Measurements on unstrained SiO2 (P1) find a volume of 14.74 Å³/atom (diffraction). At the DFT-PBEsol level, SiO2 [P1, #1] (-1% uniaxial strain along [100]) (remark: doubtful: it relaxed to a cell whose proportions differ from the given one's by over 8%) shows a cell volume per atom of 17.1 Å^3/atom. At the DFT (r2SCAN) level, HfZrV2C2N2 [C2/m, #12] shows a mean bond length between the V site and its 6 nearest neighbours of 2.161 Å. At the DFT (r2SCAN) level, Sn2GeSe3 [C2/c, #15] shows a relative energy E_rel (reference: Immm ordering) of -1.665 meV atom⁻¹. At the DFT (r2SCAN) level, the scandium indium nitride Sc4In3N7 [I4mm, #107] shows a CBM effective mass of 0.31 m0. According to EAM (force field), intermetallic Co5Al7 [Amm2, #38] has a lowest zone-center optical phonon frequency (negative if imaginary) of 81.63 cm⁻¹. At the DFT (r2SCAN) level, the silver mercury tin sulfide Ag2HgSnS4 [Ama2, #40] shows a cell volume per atom of 24.8 Å^3/atom. Experimentally, unstrained NbIr (phase not stated) has a band gap of 0 eV (a metal, no gap). According to PBEsol+DMFT, intermetallic NbIr [P4/mmm, #123] (-0.8% biaxial strain in the (100) plane) has a calculated bandgap energy of 0.00 eV. In experiments on unstrained Mg2Ge (antifluorite, Fm-3m), the band gap is 0.54 eV (298 K, indirect). At the hybrid DFT (HSE06) level, antifluorite Mg2Ge (+2% uniaxial strain along [001]) shows a calculated bandgap energy of 0.47 eV. According to HSE12+SOC, the cesium zinc iodide CsZn2I5 [C2, #5] (remark: without LO-TO splitting) has a highest optical phonon frequency at Γ of 206 cm⁻¹. At the BLYP level, intermetallic Zr2Ni2Cu [C2/c, #15] shows a DOS within ~0.2 eV of E_F of 0.888 states/eV per atom. According to EAM (force field), intermetallic Fe3Pt [P2/m, #10] has a lowest zone-center optical phonon frequency (negative if imaginary) of 104.8 cm⁻¹. At the PET-OMat-S (machine-learned potential) level, intermetallic Mo3Zn [Pm-3n, #223] shows an aggregate compressional wave velocity V_P of 5.164 km/s, a speed of sound (shear waves, polycrystal) of 2.015 km/s and a Debye temperature (elastic) of 274.7 K. According to LAK, Ga4Al3As7 [R3] (at 6 GPa) (remark: doubtful: the result may owe much to the strain of another method's geometry) has a directional harmonic mean hole mass ⟨1/m_h*⟩⁻¹ of 0.235 m0. At the DFT (r2SCAN) level, ordered Ti0.8Zr0.2Fe [P4/mmm, #123] shows a calculated bandgap energy of 0.00 eV. According to MACE-MPA-0 (machine-learned potential), Nb4B2TiSe [P-6m2, #187] (remark: without LO-TO splitting) has a highest optical phonon frequency at Γ of 490 cm⁻¹. At the OFR2 level, the palladium silver antimonide Pd5Ag2Sb [I4/mmm, #139] shows a DOS within ~0.2 eV of E_F of 0.442 states/eV per atom.